DFT results

With DFT (PBEsol), we obtain for Mg6SnS4Te3 [Immm] a lattice constant a of 3.888 Å, a lattice constant b of 5.743 Å, a lattice constant c of 27.67 Å, a density of 4.170 g/cm³, a mean distance to the nearest neighbour of 2.659 Å and a shortest distance from Mg to its first shell of neighbours of 2.554 Å.
Calculations on the lithium chromium niobium oxide LiCrNbO4 [P4322] with HSE03 yield a net moment of 0.57 μB/atom.
With PET-OMAD-S+D3(BJ) (machine-learned potential), we obtain for the tantalum molybdenum rhenium sulfide TaMo2ReS8 [Pmm2] (-1% (010) biaxial strain) a volume of 16.2 Å³/atom.
Calculations on the aluminum iron oxide AlFeO3 [R3c] with DFT (LDA) (remark: not the ground state) yield a volume of 9.0 Å³/atom. As measured, AlFeO3 (Pna21) has a volume of 9.82 Å³/atom (30 K, diffraction).
Calculations on the lead titanium tin oxide Pb2TiSnO6 [Pmm2] (+1.5% biaxial (100) strain at constant perpendicular cell length) with DFT (PBE) yield a calculated smallest direct gap of 1.701 eV.
Calculations on Sb3Al3N2As4 [P3m1] with DFT (r2SCAN) yield a density of states within about 0.4 eV of the Fermi level of 0.235 states/eV per atom.
With DFT (PBEsol), we obtain for MgHf2Nb [Pmm2] (on the lattice of MgHf2Zr) a density of states within about 0.4 eV of the Fermi level of 1.095 states/eV per atom.
With DFT (PBE), we obtain for a sheet of tin magnesium oxide SnMgO2 (biaxial strain ε∥ = -1%) a mean electron mass of 0.81 m_e.
With SevenNet-0+D3(BJ) (machine-learned potential), we obtain for ordered Hf0.5Zr0.5O2 [P-4m2] (+1.6% (001) biaxial strain) a volume of 11.5 Å³/atom.
With rSCAN, we obtain for the copper bismuth hydride CuBiH4 [Cmmm] a density of states at the Fermi level of 0.192 states/eV per atom.
With BLYP+D3, we obtain for the sodium copper phosphide Na2CuP [Cmcm] a hole mass (harmonic mean over directions) of 0.610 m_e.
With DFT (PBE), we obtain for Li2SbNbO6 [R3] (remark: doubtful) a hole mass (harmonic mean over directions) of 2.385 m_e.
Calculations on the strontium titanium tin oxide Sr2TiSnO6 [Pmm2] (P = 2.5 GPa) with PW91 (remark: doubtful) yield a hole mass (harmonic mean over directions) of 1.116 m_e.
With DFT (r2SCAN), we obtain for altaite (lead telluride) a volume of 34.9 Å³/atom. Experimentally, it has a volume of 33.61 Å³/atom (298 K, diffraction).
Calculations on the yttrium cobalt silicide YCo2Si2 [I4/mmm] with PET-OMat-S (machine-learned potential) yield a volume of 14.6 Å³/atom.
With DFT (r2SCAN), we obtain for SnGe2O6 [C2/c] (+1% biaxial strain in the (001) plane) a lowest optical phonon at the zone centre (negative if imaginary) of 71.68 cm⁻¹.